{"formula": "LaNiO3", "sg": "Imma", "case": "[010]–[001] shear strain: +2.25%", "xc": "PET-MAD-S 1.6 (machine-learned potential)", "lowest optical phonon at the zone centre (negative if imaginary) [cm⁻¹]": 61.53}
{"formula": "Mg2AlBiO6", "sg": "R3", "xc": "MS-PBEl", "remark": "doubtful", "hole mass (harmonic mean over directions) [m_e]": 1.913}
{"formula": "YMn2Si2", "sg": "Fmmm", "observed": "YMn2Si2 (I4/mmm): ordered moment = 2.4 μB (for Mn, 80 K, neutron powder diffraction)", "xc": "DFT-r2SCAN", "density of states within about 0.4 eV of the Fermi level [states/eV per atom]": 0.536, "spin polarisation near the Fermi level [%]": -25.12, "largest spin moment on one atom [μB]": 2.450}
{"formula": "TiV3Rh2Pt2", "sg": "Fmmm", "xc": "DFT-PBEsol", "calculated band gap [eV]": 0.00}
{"formula": "InNiSe2", "sg": "P-6m2", "xc": "DFT-PBEsol", "remark": "doubtful", "density of states within about 0.4 eV of the Fermi level [states/eV per atom]": 0.733}
{"formula": "MnCoTe", "sg": "F-43m", "xc": "DFT-HSE06", "volume [Å³ per atom]": 17.1}
{"formula": "Sc2SbS", "sg": "P-6m2", "xc": "DFT-PBEsol", "lowest optical phonon at the zone centre (negative if imaginary) [cm⁻¹]": 162.4, "resistivity from phonons at 300 K (in the basal plane) [μΩ cm]": 29.13, "resistivity from phonons at 300 K (along c) [μΩ cm]": 50.94, "electron-phonon coupling constant λ": 0.289, "electrons' mean free path at 300 K [nm]": 5.793}
{"formula": "DyVO4", "sg": "I41/amd", "observed": "highest zone-centre phonon = 889 cm⁻¹ (Raman)", "xc": "MACE-MPA-0 (machine-learned potential)", "remark": "without LO-TO splitting", "top optical phonon [cm⁻¹]": 870}
{"formula": "KPbTlBr6", "sg": "P312", "xc": "DFT-r2SCAN", "density [g/cm³]": 4.491, "mean distance to the nearest neighbour [Å]": 2.868, "lattice constant a [Å]": 7.530, "lattice constant c [Å]": 7.004, "mean distance from the K site to its 6 nearest neighbours [Å]": 3.322}
{"formula": "Y3PtAg2", "sg": "P4/mmm", "xc": "AM05", "density of states within about 0.4 eV of the Fermi level [states/eV per atom]": 0.743}
{"formula": "TaMoS3Te", "sg": "P3m1", "case": "+2% biaxial strain in the (0001) plane", "xc": "r²SCAN+SOC", "remark": "doubtful: a missing or small moment may come from starting with too little spin, or none", "net moment [μB per atom]": 0.01}
{"formula": "ordered AlP0.25As0.75", "sg": "I-42m", "xc": "DFT-PBEsol", "volume [Å³ per atom]": 22.3}